First-principles data

Formula, Space group, Case, Functional, Remark, Result, experiment
Co1 Ta5, "Cmmm, no. 65", -, HSE, -, V/N 17.0 Å^3/atom, -
Ag3 Na3 Sb2, "R3̄m, no. 166", -, GGA-PBEsol, -, V/N 25.0 Å^3/atom, -
cubic CdS, "F4̄3m, no. 216", +1.6% uniaxial strain along [111], Stillinger-Weber (force field), -, V/N 25.1 Å^3/atom, unstrained CdS (F-43m): volume = 24.81 Å³/atom (diffraction)
Au2 Ba1 Se1 Si1 Te3, "P1, no. 1", -, r2SCAN+D3(BJ)-ATM, doubtful, ε∞ (isotropic average) 7.629; directionally averaged long-wavelength refractive index 2.762, -
Ga2CO, P-4m2, -, GGA-PBEsol, without LO-TO splitting, highest phonon wavenumber at q = 0 (without LO–TO splitting) 720 cm-1, -
Zr3PtSe8, P-3m1, at 3 GPa, LDA, -, electronic DOS in a window of about ±0.4 eV centered on the Fermi energy 0.205 states/eV per atom, -
2H-SiC, "P6₃mc, no. 186", +2.4% shear strain between [11-20] and [1-100], HSE, -, calculated energy gap 3.14 eV, "unstrained SiC (2H, P63mc): band gap = 3.33 eV"
famatinite-type Cu₃AsSe₄, -, -, HSE, -, ΔEf -0.24 eV/atom, "formation enthalpy = -146.3 kJ/mol, or -0.1895 eV/atom (powder, 298 K, EMF)"
Ge1 Ni2 Pd1 Pt1 Si1, "P4mm, no. 99", -1.6% uniaxial strain along [110], r²SCAN, without LO-TO splitting, highest phonon wavenumber at q = 0 (without LO–TO splitting) 415 cm-1, -
Ca2SF2, P-3m1, +3% shear strain between [0001] and [1-100], GGA-PBEsol, -, strain energy Es 2.352 meV atom⁻¹; shear stress component 1.479 GPa, -
Al4 Ce2 Ge1 Si1 Zn2, "Amm2, no. 38", -, HSE, doubtful, ΔEf -0.61 eV/atom, -
C1 Cu1 N1 Se1, "R3m, no. 160", on the lattice of CuCNS, HSE06+BSE, -, refractive index n at 589 nm with electron-hole interaction 2.541, -
VP, P-6m2, -, PET-OMAD-S (machine-learned potential), -, V/N 12.9 Å^3/atom, VP (P63/mmc): volume = 13.62 Å³/atom (diffraction)
Ag1 Ga1 Mg2 Te4, "I4̄2m, no. 121", -, r²SCAN, -, calculated density 4.739 g cm⁻³; average nearest-neighbor distance 2.699 Å; lattice parameter a 6.435 Å; c-axis length 12.47 Å; mean bond length between the Mg site and its 4 nearest neighbours 2.789 Å, -
Nb3CuAu2Zn6, Cmmm, -, GGA-PBEsol, -, V/N 15.0 Å^3/atom, -
Al2 F1 H5, "C2, no. 5", -, r²SCAN, -, calculated density 1.824 g cm⁻³; average nearest-neighbor distance 1.713 Å; lattice parameter a 7.989 Å; unit-cell parameter b 4.477 Å; c-axis length 4.687 Å; cell angle beta (conventional cell) 122.1 degrees, -